Calculated properties

We ran r2SCAN+U+rVV10 on Cs2Mn3Cl8 in C2/m, No. 12 and found that its ΔH_f is -1.84 eV atom⁻¹.
When Lu2PbC in P6_3/mmc, No. 194 is calculated with r2SCAN meta-GGA, the bulk modulus K is 88 GPa.
When SiB4S4 in I-4, No. 82 is calculated with r2SCAN meta-GGA, the ΔH_f is -0.31 eV atom⁻¹.
When Ba2RhN2 in I4/mmm, No. 139 is calculated with r2SCAN meta-GGA, the maximum on-site magnetic moment is 0.39 Bohr magnetons, the μ_0M is 0.10 T, the absolute value of the spin polarization at E_F is 100 % and the magnetic energy difference ΔE = E_other − E_FM (lowest-energy other order) is 17 meV per magnetic atom.
We ran r2SCAN+rVV10 on W3TeSe2S3 in Cm and found that its crystal density is 8.36 g/cm^3, its E_compound − E_competing phases is 18 meV/atom and its cohesive energy E_c is 5.37 eV atom⁻¹.
We ran r2SCAN+U on MoPO4 in Pnma, No. 62 and found that its ΔH_f is -2.33 eV atom⁻¹.
We ran r2SCAN meta-GGA on LuZnSi in I4_1md, No. 109 and found that its bulk modulus K is 98 GPa.
We ran r2SCAN meta-GGA on Li2AuBi in P6_3/mmc, No. 194 and found that its ΔH_f is -0.43 eV atom⁻¹.
When Ca3MnO4 in P2/c, No. 13 is calculated with r2SCAN+U, the maximum on-site magnetic moment is 4.34 Bohr magnetons, the μ_0M is 0.00 T and the magnetic energy difference ΔE = E_other − E_FM (lowest-energy other order) is -3 meV per magnetic atom.
When CsCrP2S7 in C2, No. 5 is calculated with r2SCAN meta-GGA, the atomic volume is 26.1 Å³ per atom. As measured, CsCrP2S7 (C2) has a volume of 24.93 Å³/atom (290 K, diffraction).
We ran r2SCAN+U on CoMn2F6 in P2/m, No. 10 and found that its atomic volume is 12.7 Å³ per atom.
We ran r2SCAN meta-GGA on TiZnGa2 in P42/mmc and found that its atomic volume is 14.8 Å³ per atom.
We ran r2SCAN+D4 on P2Cl7 in R3, No. 146 and found that its net spin moment is 0.00 Bohr magnetons per atom.
We ran GGA-PBE on BaMgSiSe4 in Ama2, No. 40 and found that its atomic volume is 29.9 Å³ per atom.
We ran HSE06 hybrid DFT on K2SnSeS in Pnma, No. 62 and found that its calculated direct gap E_g^dir is 1.19 eV.
We ran r2SCAN meta-GGA on Mo3CrCo2B4 in C2 and found that its maximum on-site magnetic moment is 1.37 Bohr magnetons, its μ_0M is 0.08 T, its absolute value of the spin polarization at E_F is 1 % and its magnetic energy difference ΔE = E_other − E_FM (lowest-energy other order) is 25 meV per magnetic atom.